DFT results

Compound; Symmetry; expt.; Functional; Result
HfNi3; R-3m, no. 166; -; r2SCAN; "Hf 5d partial density of states at the Fermi level per eV per Hf atom 0.12; Ni 3d partial density of states at the Fermi level per eV per Ni atom 0.21"
Mg4SbSn; P4/mmm, no. 123; -; r2SCAN; "ε′(633 nm) 11; optical dielectric constant (imaginary part, 633 nm) 2.8"
La7Pt2Au2; Imm2; -; r2SCAN; D(EF) 0.95 per eV per atom
In3Mg4Ni2; C2/m, no. 12; -; r2SCAN; "width of the photon-energy range with hyperbolic dispersion 0.00 eV; absorptive part ε2 of the interband dielectric function averaged from 800 to 2500 nm 43"
GeIn2O6Zn; R3, no. 146; -; r2SCAN; compression modulus 152 GPa
Sc2Ni4AlGe3; P-4m2; -; r2SCAN; "⟨q_Bader⟩(Sc) 1.63 e; ⟨q_Bader⟩(Ni) -0.85 e; ⟨q_Bader⟩(Al) 1.80 e; ⟨q_Bader⟩(Ge) -0.55 e"
O4VZr; C2/m, no. 12; -; r²SCAN+U; "theoretical direct-gap volume deformation potential aV 1.89 eV; logarithmic volume derivative of the magnetic moment 0.44; bulk modulus 137 GPa"
AlMoZr2; P4/mmm, no. 123; -; r2SCAN; "unscreened free-carrier plasma energy ħω_p 4.15 eV; smallest eigenvalue of the unscreened plasma frequency tensor 3.22 eV; lowest plasmon excitation energy 17.93 eV; αs (opaque sample) 44 %; visible transmittance T_vis at a film thickness of 10 nm 18 %; width of the photon-energy range with hyperbolic dispersion 0.00 eV"
Al3C3Cr2W4; C2/c, no. 15; -; r2SCAN; E_form -0.06 eV/atom
HfTi5Fe4; P4/mmm; -; r2SCAN; E_form -0.14 eV/atom
AuCl6I; P-1, no. 2; -; r²SCAN+rVV10; "electron effective mass along an axis tilted 12 degrees from [111] 0.79 m0; electron effective mass along an axis tilted 21 degrees from [1−11] 1.9 m0; electron effective mass along an axis tilted 20 degrees from [110] 6.2 m0"
Cu2Fe2P4Zr3; P-3m1, no. 164; -; r2SCAN; "number of electrons in occupied 4d states per Zr atom 3.3; band center ε_4d − EF of occupied Zr states -3.14 eV; number of electrons in occupied 3d states per Fe atom 6.9; band center ε_3d − EF of occupied Fe states -2.64 eV; number of electrons in occupied 3d states per Cu atom 9.5; band center ε_3d − EF of occupied Cu states -4.85 eV"
Mg3AgZn8; P3m1; -; r2SCAN; "unscreened free-carrier plasma energy ħω_p 5.46 eV; smallest eigenvalue of the unscreened plasma frequency tensor 5.22 eV; lowest plasmon excitation energy 11.90 eV; −ε1/ε2 at 633 nm 0.59; αs (opaque sample) 26 %; visible transmittance T_vis at a film thickness of 10 nm 10 %"
CrF5Pb; C2/c, no. 15; -; r²SCAN+U; "Bader volume averaged over Pb sites 22.2 Å3; Bader volume averaged over Cr sites 7.6 Å3; Bader volume averaged over F sites 15.4 Å3"
BaCuScSeS2; Cmcm; -; r2SCAN; energy offset between the first and second valence bands 0.06 eV
ordered Hf0.5Ti1.5N; P-3m1, no. 164; -; r2SCAN; "absolute value of the nuclear quadrupole coupling constant of titanium 5.09 MHz; highest zero-field quadrupole resonance frequency of the Ti nuclei 1.05 MHz"
CsMnTiBr6; C2; -; r²SCAN+U+rVV10; total magnetic moment per atom 0.67 Bohr magnetons per atom
Ag2CdGeO4; I-4, no. 82; -; r2SCAN; "CIELAB lightness L* 48; colour parameter a* 0.00; CIE b* -1; chroma C* 1"
Ca3In2Zn; Cmmm, no. 65; -; r2SCAN; "number of electrons in occupied 3d states per Zn atom 10; band center ε_3d − EF of occupied Zn states -7.15 eV; number of electrons in occupied 5s states per In atom 1.6; band center ε_5s − EF of occupied In states -5.25 eV; number of electrons in occupied 5p states per In atom 2.9; band center ε_5p − EF of occupied In states -1.54 eV"
BCl3; P63/m; -; r²SCAN+rVV10; minimum B–Cl interatomic distance 1.74 Å
In3Pt4Sc; I4/mmm, no. 139; -; r2SCAN; "interband part of Im ε(ω) at a photon energy of 3 eV 9.4; interband part of Im ε(ω) at a photon energy of 5 eV 9.0"
Al2Ca8In; Immm, no. 71; -; r2SCAN; "worst-axis resistivity scaling figure of merit ρ0 × λ 70.7 ×10⁻¹⁶ Ω m²; current spin polarization 7 %"
Ag5F2O4Se; Amm2, no. 38; -; r2SCAN; "CIELAB lightness L* 29; colour parameter a* -1; CIE b* -13; chroma C* 13"
Ag4Cl7Mn; P1, no. 1; -; r²SCAN+U; "⟨q_Bader⟩(Ag) 0.70 e; ⟨q_Bader⟩(Mn) 1.47 e; ⟨q_Bader⟩(Cl) -0.61 e"
AgF6Ti; P-1, no. 2; -; HSE06; theoretical Eg^dir 2.98 eV
AgCuIrO4; Imma, no. 74; -; r²SCAN+U; "unsigned on-site spin magnetic moment (Cu, w/ SOC) 0.54 μB; unsigned on-site spin magnetic moment (O, w/ SOC) 0.05 μB; total spin magnetization with SOC 0.02 μB per formula unit"
PdSc2NpO8; Cmmm; -; r2SCAN; "electron DOS effective mass 1.4 m0; effective density of states for electrons at T = 300 K 4.2e+19 per cm³; energy difference from the first conduction band to the next with the same spin 0.20 eV; effective mass of holes 2.2 m0; m*_DOS,h 2.4 m0; hole effective density of states (Nv) at 300 K 9.2e+19 per cm³"
Cu2Li14S9; P-3, no. 147; -; r2SCAN; "magnetization 0.057 T; Fermi-level spin polarization -94 %"
MgO8Si2Sr3; P-3m1, no. 164; MgO8Si2Sr3 (monoclinic P21/a, P21/c): band gap 5.96 eV (powder, diffuse reflectance spectroscopy); r2SCAN; theoretical Eg^dir 5.77 eV
CuOSc3; P4/mbm, no. 127; -; r2SCAN; "minimum Sc–O interatomic distance 2.18 Å; minimum Sc–Cu interatomic distance 2.78 Å"
BiGa3; P4mm, no. 99; -; r2SCAN; "number of electrons in occupied 4s states per Ga atom 1.2; band center ε_4s − EF of occupied Ga states -5.59 eV; number of electrons in occupied 4p states per Ga atom 1.9; number of electrons in occupied 6s states per Bi atom 1.8; band center ε_6s − EF of occupied Bi states -10.56 eV; number of electrons in occupied 6p states per Bi atom 2.8"
Sb2YZr; R-3m, no. 166; -; r²SCAN+rVV10; "number of electrons in occupied 4d states per Y atom 2.1; number of electrons in occupied 4d states per Zr atom 3.0; band center ε_4d − EF of occupied Zr states -2.75 eV; number of electrons in occupied 5s states per Sb atom 1.5; band center ε_5s − EF of occupied Sb states -9.96 eV; number of electrons in occupied 5p states per Sb atom 3.8"